Calculated properties

* CaIr₄Bi₁₂ (space group No. 204): r2SCAN+rVV10 volume per atom 27.3 Å³ per atom
* GaGeF₅ (space group No. 71): r²SCAN volume per atom 14.2 Å³ per atom
* Au₅Ga (space group No. 65): r²SCAN volume per atom 17.3 Å³ per atom
* iron distannide (FeSn₂) (space group No. 225): r²SCAN volume per atom 21.8 Å³ per atom; vs experimental value: FeSn2 (I4/mcm): volume = 18.97 Å³/atom (diffraction)
* Fr₃Ag₃As₂ (space group No. 166): r2SCAN+rVV10 volume per atom 33.6 Å³ per atom
* Y₇Co₂Se₂ (space group No. 44): r²SCAN volume per atom 24.9 Å³ per atom
* LiSrCuO₂ (space group No. 13): r²SCAN volume per atom 13.3 Å³ per atom
* Hf₅NbRu₆ (space group No. 71): r²SCAN volume per atom 16.6 Å³ per atom
* Co₃RhIr₄ (space group No. 51): r²SCAN volume per atom 13.1 Å³ per atom
* GdSb₂ (space group No. 64): r2SCAN+rVV10 volume per atom 27.9 Å³ per atom
* NaIn₂AlF₆ (space group No. 225): r²SCAN volume per atom 14.3 Å³ per atom
* LaMgPd₄ (space group No. 216): r²SCAN volume per atom 18.6 Å³ per atom
* Li₄FeSbO₆ (space group No. 5): r2SCAN+U volume per atom 9.3 Å³ per atom
* C₁₁H₁₂O₅ (space group No. 1): r2SCAN+rVV10 volume per atom 8.5 Å³ per atom; vs experimental value: volume = 9.26 Å³/atom (291 K, diffraction)
* LaAuSn2 (space group Immm): r²SCAN volume per atom 26.4 Å³ per atom
* RbEuF₃ (space group No. 167): r²SCAN volume per atom 20.4 Å³ per atom